DFT-r2SCAN predicts that layered hexagonal (held flat) AlN with Zn on 8.33% of the cation sites and Si on 8.33% of the cation sites (clamped to the wurtzite phase's (0001) plane at +1% biaxial strain, one quasi-random Al40Zn4Si4N48 cell) (remark: not checked against measurements) has a cell length a of 3.136 Å and a c of 4.418 Å. DFT (LDA) predicts that polar orthorhombic (Pca21) ZrO2 with Nb on 6.25% of the cation sites and N on 3.12% of the anion sites (stress-free, one quasi-random Zr30Nb2O62N2 cell) (remark: not checked against measurements) has a cell length a of 5.210 Å, a b of 5.005 Å and a c of 5.028 Å. DFT (LDA) predicts that sphalerite-structure GaN:(Ca,Zr) with 4.17 at.% Ca and 4.17 at.% Zr relative to all cations (stress-free, one quasi-random Ga44Ca2Zr2N48 cell) (remark: not checked against measurements) has a cell length a of 4.505 Å. DFT-r2SCAN gives GaN (wurtzite), Sb content 4.17% of cation sites (stress-free, one quasi-random Ga46Sb2N48 cell) (remark: not checked against measurements) a cell length a of 3.201 Å and a c of 5.233 Å. DFT-PBEsol predicts that zinc blende Al0.75Sc0.25N doped with Hf on 18.8% of cation sites, charge-compensated by cation vacancies on 6.25% of cation sites (stress-free, one quasi-random Al24Sc12Hf9N48 cell) (remark: not checked against measurements) has a cell length a of 4.600 Å. DFT-r2SCAN predicts that Ni2TiIn (space group Fm-3m) (remark: the lattice has imaginary phonons at 295 K in one or more functionals) has a cell length a of 6.067 Å. Measurements on Ni2TiIn (Fm-3m) find a = 6.098 Å (X-ray diffraction). DFT-r2SCAN predicts that ZnO, layered hexagonal structure, planar layers (constrained) (clamped to the wurtzite phase's (0001) plane at 0% biaxial strain) (remark: not checked against measurements) has a cell length a of 3.236 Å and a c of 4.878 Å. DFT-PBEsol predicts that AlN (wurtzite), In content 16.7% of cation sites ((0001) film at -2% biaxial strain, one quasi-random Al40In8N48 cell) (remark: not checked against measurements) has a cell length a of 3.115 Å and a c of 5.173 Å. DFT (LDA) gives wurtzite GaN with 4.17% Mg and 4.17% Sn on the cation sublattice (stress-free, one quasi-random Ga44Mg2Sn2N48 cell) (remark: not checked against measurements) a cell length a of 3.172 Å and a c of 5.165 Å. DFT-r2SCAN gives zinc blende Al0.67Sc0.33N with Mg on 2.08% of the cation sites and Hf on 2.08% of the cation sites (stress-free, one quasi-random Al30Sc16HfMgN48 cell) (remark: not checked against measurements) a cell length a of 4.556 Å. DFT-r2SCAN predicts that the polar Pca2₁ phase of HfO2 doped with N on 3.12% of anion sites and compensated by vacancies on 1.56% of O sites (stress-free, Hf32O61N2 cell) (remark: not checked against measurements) has a cell length a of 5.242 Å, a b of 5.032 Å and a c of 5.077 Å. DFT-PBEsol gives Gd,Sc-codoped polar orthorhombic (Pca2_1) ZrO2 with Gd on 3.12% and Sc on 3.12% of the cation sites and compensating vacancies on 1.56% of the O sites (stress-free, one quasi-random Zr30GdScO63 cell) (remark: not checked against measurements) a cell length a of 5.259 Å, a b of 5.063 Å and a c of 5.094 Å. DFT (LDA) gives wurtzite GaN with 4.17% Zn and 4.17% Ti on the cation sublattice (stress-free, one quasi-random Ga44Zn2Ti2N48 cell) (remark: not checked against measurements) a cell length a of 3.160 Å and a c of 5.141 Å. DFT (LDA) predicts that wurtzite AlN with Ca on 8.33% of the cation sites and Hf on 8.33% of the cation sites (stress-free, one quasi-random Al40Ca4Hf4N48 cell) (remark: not checked against measurements) has a cell length a of 3.185 Å and a c of 5.001 Å. DFT (LDA) gives perovskite SrTiO3:Ba (1 Ba_Sr per 4 f.u.) ((001) film at -3% biaxial strain, space group Cmm2, pseudocubic axes a ≤ b) (remark: not checked against measurements; for one orientation of the dopants) an a-axis length of 3.763 Å, a lattice constant b of 3.763 Å, a lattice constant c of 4.017 Å, a cell volume divided by the number of formula units of 56.88 Å³ and a mean interoctahedral B–X–B bond angle of 169.2 °. DFT (LDA) gives zb-GaN with 18.8% of the cations replaced by Be and 6.25% of the N sites left vacant for charge compensation (stress-free, one quasi-random Ga39Be9N45 cell) (remark: not checked against measurements) a cell length a of 4.396 Å. RPBE gives L10 PdCd a cell length a of 3.101 Å and a lattice constant c of 3.761 Å. When it is measured, a = 3.032, c = 3.623 Å (296 K, powder XRD). r2SCAN+rVV10 gives layered hexagonal (held flat) AlN with Gd on 33.3% of the cation sites (clamped to the wurtzite phase's (0001) plane at 0% biaxial strain, one quasi-random Al32Gd16N48 cell) (remark: not checked against measurements) a cell length a of 3.350 Å and a c of 5.095 Å. r2SCAN+rVV10 gives layered hexagonal GaN doped with 16.7 cat% Y, held flat (clamped to the wurtzite phase's (0001) plane at +3% biaxial strain, one quasi-random Ga40Y8N48 cell) (remark: not checked against measurements) a cell length a of 3.383 Å and a c of 4.825 Å. DFT (LDA) predicts that Ruddlesden-Popper Sr4Ti3O10 with 1 Al_Ti + 1 Nb_Ti in a supercell of 2 formula units (lowest arrangement found, stress-free, space group C2/m, the ideal Ruddlesden-Popper cell's axes a ≤ b) (remark: not checked against measurements; its symmetry isn't settled) has an a-axis length of 3.846 Å, a lattice constant b of 3.846 Å, a lattice constant c of 27.805 Å, a cell volume divided by the number of formula units of 205.68 Å³ and a mean interoctahedral B–X–B bond angle of 177.2 °. DFT-r2SCAN predicts that zb-AlN with 6.25% of the cations replaced by Zn and 2.08% of the N sites left vacant for charge compensation (stress-free, one quasi-random Al45Zn3N47 cell) (remark: not checked against measurements) has a cell length a of 4.391 Å. DFT-PBEsol gives CsCl-type TiFe a cell length a of 2.916 Å. When it is measured, a = 2.976 Å (superlattice lines not definitely detectable, X-ray diffraction). DFT-PBEsol predicts that zinc blende AlN with Er on 25% of the cation sites (stress-free, one quasi-random Al36Er12N48 cell) (remark: not checked against measurements) has a cell length a of 4.573 Å. DFT (LDA) gives rocksalt Al0.67Sc0.33N co-doped with 8.33% Ca on the cation sublattice and 8.33% O on the anion sublattice (stress-free, one quasi-random Al28Sc16Ca4N44O4 cell) (remark: not checked against measurements) a cell length a of 4.246 Å. r2SCAN+rVV10 predicts that wurtzite GaN with 25% Sr and 25% Hf on the cation sublattice (stress-free, one quasi-random Ga24Sr12Hf12N48 cell) (remark: not checked against measurements) has a cell length a of 3.490 Å and a c of 5.396 Å. DFT-PBEsol predicts that rock salt Zn0.67Mg0.33O with Y on 8.33% of the cation sites and compensating vacancies on 4.17% of the cation sites (stress-free, one quasi-random Zn26Mg16Y4O48 cell) (remark: not checked against measurements) has a cell length a of 4.306 Å. DFT-PBEsol predicts that AlN:Ca,V (4.17 and 2.08 cat%, respectively), layered hexagonal structure with the layers fixed flat (stress-free, one quasi-random Al45Ca2VN48 cell) (remark: not checked against measurements) has a cell length a of 3.330 Å and a c of 4.179 Å. DFT-r2SCAN predicts that Hf0.5Zr0.5O2:Ge (Pca2₁, Ge on 6.25% of cation sites) ((001) film at -3% biaxial strain, one quasi-random Hf15Zr15Ge2O64 cell) (remark: not checked against measurements) has a cell length a of 5.143 Å, a b of 4.878 Å and a c of 5.174 Å. DFT-r2SCAN gives Al0.67Sc0.33N (wurtzite), B content 16.7% of cation sites ((0001) film at +1% biaxial strain, one quasi-random Al24Sc16B8N48 cell) (remark: not checked against measurements) a cell length a of 3.253 Å and a c of 4.833 Å. DFT (LDA) predicts that perovskite CaTiO3 with 1 Mg for Ti and 2 La for Ca in 8 formula units (lowest arrangement found, stress-free, space group P1, pseudocubic axes a ≤ b ≤ c) (remark: not checked against measurements) has an a-axis length of 3.794 Å, a lattice constant b of 3.807 Å, a lattice constant c of 3.808 Å and a cell volume divided by the number of formula units of 55.00 Å³. DFT-r2SCAN gives rocksalt GaN co-doped with 4.17% Mg on the cation sublattice and 4.17% O on the anion sublattice (stress-free, one quasi-random Ga46Mg2N46O2 cell) (remark: not checked against measurements) a cell length a of 4.222 Å. DFT-r2SCAN gives AlN (wurtzite), Cr content 4.17% of cation sites (stress-free, one quasi-random Al46Cr2N48 cell) (remark: not checked against measurements) a cell length a of 3.118 Å and a c of 4.972 Å.